Formula	Symmetry	Case	Theory	Remark	Highest Γ-point phonon frequency [cm⁻¹]	experimental value
tetragonal Cu2ZrSc3	P4/mmm	(001) in-plane biaxial strain of -1.2%	r²SCAN	without LO-TO splitting	213	-
MgO	Fm-3m	-0.8% uniaxial strain along [110]	r²SCAN	without LO-TO splitting	411	unstrained MgO (rocksalt, Fm-3m): highest zone-centre phonon = 396 cm⁻¹ (single crystal, 300 K, infrared spectroscopic ellipsometry)
trigonal SnCdPbSe3	P3m1	-	GGA-PBEsol	without LO-TO splitting	157	-
orthorhombic Hg2ZnCdSTe3	Amm2	-	rev-vdW-DF2	without LO-TO splitting	222	-
cubic In4WHf	F-43m	-	HSE06	without LO-TO splitting	290	-
orthorhombic ZnCd3Te4	Amm2	uniaxial strain ∥ [100]: +3%	PET-OMat-S+D3(BJ) (machine-learned potential)	without LO-TO splitting	168	-
B-type Sc2O3	C2/m	+0.75% uniaxial strain along [001]	r²SCAN	without LO-TO splitting	680	unstrained Sc2O3 (Ia-3): highest zone-centre phonon = 669 cm⁻¹ (powder, Raman)
TaCo2In	Fm-3m	-	GGA-PBEsol	without LO-TO splitting	217	-
orthorhombic Cl3F	Cmc2_1	at 6 GPa	PET-OMAD-S+D3(BJ) (machine-learned potential)	without LO-TO splitting	464	-
tetragonal NiRhSi2	P4mm	-	GGA-PBEsol	without LO-TO splitting	393	-
monoclinic PtTi2HfS8	C2/m	-	r²SCAN	without LO-TO splitting	353	-
D022 Pd3Ta	I4/mmm	(001) in-plane biaxial strain of -1.5%	HSE06	without LO-TO splitting	235	-
RbScSe2	R-3m	-	LDA	without LO-TO splitting	276	-
B3 beryllium selenide	-	(111) in-plane biaxial strain of -1.2%	CAM-B3LYP	without LO-TO splitting	528	BeSe (F-43m): highest zone-centre phonon = 501 cm⁻¹ (film, Raman scattering)
monoclinic Hg2Te2Se3S	Cm	+1.5% biaxial (001) strain at constant perpendicular cell length	PET-OMat-S+D3(BJ) (machine-learned potential)	without LO-TO splitting	281	-
w-BN	P63mc	+2.25% shear strain between [1-100] and [11-20]	optPBE-vdW	without LO-TO splitting	1114	unstrained BN (hexagonal, P63/mmc): highest zone-centre phonon = 1370 cm⁻¹ (Lorentz oscillator parameters from literature infrared data)
rhombohedral Sc2MgSiO6	R-3	-	r²SCAN	without LO-TO splitting	763	-
monoclinic Cd2ZnSe3	Cc	-	GGA-PBEsol	without LO-TO splitting	210	-
PtPdNi4	F-43m	on the lattice of MnPdNi4	HSE06	doubtful: the run may have ended in a false, metastable or unconverged electronic or spin state; without LO-TO splitting	479	-
tetragonal Ga2At3	I4_1/amd	(110) in-plane biaxial strain of -1.5%	r²SCAN	without LO-TO splitting	107	-
hexagonal Pt6HfSi4	P-6m2	-	PET-OMat-S (machine-learned potential)	without LO-TO splitting	435	-
Ti2WAl5	Pmm2	-	MACE-MPA-0 (machine-learned potential)	without LO-TO splitting	354	-
trigonal Al3Ga2InSb6	P3m1	at 3 GPa	GGA-PBEsol	without LO-TO splitting	341	-
rhombohedral GeSi6C	R3m	uniaxial strain ∥ [1-100]: +0.8%	r²SCAN	without LO-TO splitting	743	-
monoclinic Hg4PbS3Se2	C2/m	-	PET-OMat-S (machine-learned potential)	without LO-TO splitting	191	-
hexagonal AlTaHfC	P-6m2	-	GGA-PBEsol	without LO-TO splitting	647	-
cubic NiSc	Pm-3m	-	HSE06	without LO-TO splitting	192	-
trigonal K2Rb3CsAs2	P3m1	uniaxial strain ∥ [0001]: +2%, transverse dimensions constant	SevenNet-0 (machine-learned potential)	without LO-TO splitting	93	-
Cs2PdH4	P42/mnm	+1.2% uniaxial strain along [001]	r²SCAN	without LO-TO splitting	1866	-
tetragonal BiSrLi	P4/nmm	-	SOGGA	without LO-TO splitting	348	-
tetragonal Ag2CaBaTe2F2	P4mm	-	GGA-PBEsol	without LO-TO splitting	252	-
monoclinic PbSnGe4S2Te4	Cm	(001) in-plane biaxial strain of +3%	HSE06	without LO-TO splitting	224	-